With HSE03, we obtain for MgCd4O5 (Cm) (uniaxially strained by +2% along [010], zero transverse strain) a calculated smallest direct gap of 1.290 eV.
Calculations on MgZnO2 (P3m1) with HSE06@PBE yield a calculated smallest direct gap of 3.463 eV. In experiments on MgZnO2 (alloy, P63mc), the band gap is 4.5 eV (film).
Calculations on MgSnO2 (Pm) with r2SCAN+D3(BJ) yield a calculated smallest direct gap of 2.603 eV.
With PBEsol0, we obtain for Cd2ZnSSe2 (I-4m2) a calculated smallest direct gap of 2.253 eV.
Calculations on paraelectric LiNbO3 (R-3c) with GLLB-SC yield a calculated smallest direct gap of 5.035 eV. When LiNbO3 (R3c) is measured, the smallest direct gap is 3.8 eV (single crystal, optical absorption).
With PBE, we obtain for sodium oxide (P63/mmc) a calculated smallest direct gap of 1.550 eV.
With HSE06@PBE, we obtain for ZnGaPS (R3m) (-1% (0001) biaxial strain) a calculated smallest direct gap of 2.789 eV.
With r²SCAN, we obtain for SiGe3 (P-4m2) (+3.6% biaxial strain in the (001) plane) a calculated smallest direct gap of 0.421 eV.